First-principles data

[HSE06] B2NP [P-6m2]: theoretical E_gap = 0.73 eV
[GGA-PBE] orthorhombic B₂FePd [#38]: N(E) within ~0.2 eV of EF = 0.393 states/eV per atom, avg. Fermi velocity vF = 3.631 10⁵ m/s, spin polarization P close to the Fermi level = -14.16 %, max. atomic spin moment ms = 1.527 Bohr magnetons
[GGA-PBEsol] trigonal MgSSeZn [#156], +3% biaxial strain in the (0001) plane, other dimensions held: electron effective mass = 0.15 m0
[PBE+D3(BJ)] β-indium monoselenide, at 0.5 GPa: volume = 28.7 Å3/atom
[HSE06] cubic BaBiKO₆Sn [#216], at 12 GPa: theoretical E_gap = 0.23 eV
[GGA-PBEsol] cubic perovskite barium zirconate: density = 6.240 g/cm³, average nearest-neighbor distance = 2.269 Å, unit-cell parameter a = 4.191 Å, average nearest-neighbor distance at the 4-coordinate Ba site = 2.963 Å; vs lab value: density 6.232 g/cm³ (perovskite type, X-ray cell volume), a = 4.192 Å (cubic perovskite, powder, 300 K, X-ray diffraction)
[PET-OMat-S (machine-learned potential)] CoCuAl [P3m1]: B0 = 132 GPa
[revTPSS] tetragonal AlInSb₂ [#115], +2% biaxial strain in the (110) plane, other dimensions held: hole eff. mass (directional harmonic avg.) = 0.070 m0, E_strain = 7.509 meV/atom, average in-plane normal stress (+ tensile, − compressive) = 1.929 GPa
[GGA-PBE] YNbO4 [Cmmm]: electron effective mass = 0.86 m0
[GGA-PBEsol] hexagonal As₃NSi₃ [#176], +1.5% biaxial strain in the (0001) plane: E_strain = 3.212 meV/atom, average in-plane normal stress (+ tensile, − compressive) = 1.733 GPa
[HSE03] Ba2FeNbO6 [P4/mmm], spins alternating (110) planes: max. atomic spin moment ms = 4.124 Bohr magnetons
[EAM (force field)] trigonal Co₇Cu₃ [#156]: modulus of rigidity (Hill average) = 63.39 GPa, Young's modulus (Voigt–Reuss–Hill average) = 167.9 GPa, C11 = 248.2 GPa, C12 = 135.6 GPa, C13 = 90.95 GPa, C33 = 299.3 GPa
[PBE+D3(BJ)] trigonal Ag₂F₆Li [#150] (remark: doubtful: it includes the strain energy of another functional's geometry): heat of formation = -1.43 eV atom⁻¹
[GGA-PBEsol] perovskite-type BLaRh₃, +1.5% uniaxial strain along [001]: density = 10.03 g/cm³, average nearest-neighbor distance = 2.286 Å, minimum distance from B to its nearest neighbors = 2.104 Å, longest B–neighbour distance in the first coordination sphere = 2.144 Å, mean lateral strain ε_lat = -0.384 %
[GGA-PBEsol] RbGeBrI2 [Cm], +3.6% uniaxial strain along [001], other dimensions held: electron effective mass = 0.26 m0
[GGA-PBE] orthorhombic GeO₈SiSn₂ [#47]: theoretical lowest direct band-gap energy E_dir = 0.924 eV
[GGA-PBEsol] WReO6 [P4/mmm] (remark: doubtful: it includes the strain energy of another functional's geometry): heat of formation = -1.93 eV atom⁻¹
[r²SCAN] calcite-type iron borate, +0.8% uniaxial strain along [0001] (remark: not the ground state): max. atomic spin moment ms = 4.212 Bohr magnetons, E_strain = 0.275 meV/atom, axial stress under uniaxial loading (tensile positive) = 1.544 GPa; vs lab value: unstrained FeBO3 (R-3c): ordered moment 4.7 μB (for Fe, 77 K)
[rev-vdW-DF2] tetragonal SiSnTe [#129]: volume = 26.4 Å3/atom
[RPBE] rhombohedral Bi₂MgO₆Ti [#146], -0.8% biaxial strain in the (0001) plane (remark: doubtful): hole eff. mass (directional harmonic avg.) = 2.299 m0
[HSE06@PBE] zinc-blende gallium phosphide: theoretical lowest direct band-gap energy E_dir = 2.772 eV; vs lab value: smallest direct gap 2.74 eV (gap at the Γ point)
[GGA-PBEsol] monoclinic AsIn₂P [#5] (remark: doubtful: it includes the strain energy of another functional's geometry): heat of formation = -0.19 eV atom⁻¹
[PBE+U] tetragonal Cr₂O₆Re [#136]: max. atomic spin moment ms = 3.000 Bohr magnetons; vs lab value: ordered moment 1.63 μB (for Cr, 2 K, neutron powder diffraction)
[PET-OMat-S (machine-learned potential)] CrTiCN [Cm]: volume = 9.4 Å3/atom
[PBE+U] monoclinic Cr₄MgO₇ [#15]: volume = 13.5 Å3/atom
[PET-OMat-S (machine-learned potential)] ilmenite-type magnesium metastannate: modulus of rigidity (Hill average) = 73.08 GPa, Young's modulus (Voigt–Reuss–Hill average) = 186.5 GPa, C11 = 270.1 GPa, C12 = 112.6 GPa, C13 = 73.69 GPa, C33 = 210.2 GPa
[GGA-PBE] cubic FHfN [#216]: min. optical phonon freq. at Γ (imag. as negative) = 265.0 cm-1
[GGA-PBEsol] triclinic CSi₇Sn₂ [#1], +2.4% biaxial strain in the (001) plane, other dimensions held (remark: doubtful: it relaxed to a cell whose proportions differ from the given one's by over 8%): theoretical E_gap = 0.00 eV
[PW91] InGa2AlO6 [Cm], at 3 GPa: theoretical lowest direct band-gap energy E_dir = 1.909 eV
[GGA-PBEsol] hexagonal Bi₃Sr₅ [#193], +2.25% uniaxial strain along [1-100], other dimensions held: N(E) within ~0.4 eV of EF = 0.338 states/eV per atom, E_strain = 3.950 meV/atom, axial stress under uniaxial loading (tensile positive) = 1.518 GPa
[GGA-PBEsol] MnP-type iridium monosilicide [#62], at 10 GPa: N(E) within ~0.2 eV of EF = 0.362 states/eV per atom
[HSE06] SeTeW, nanosheet (remark: doubtful): EA = 2.94 eV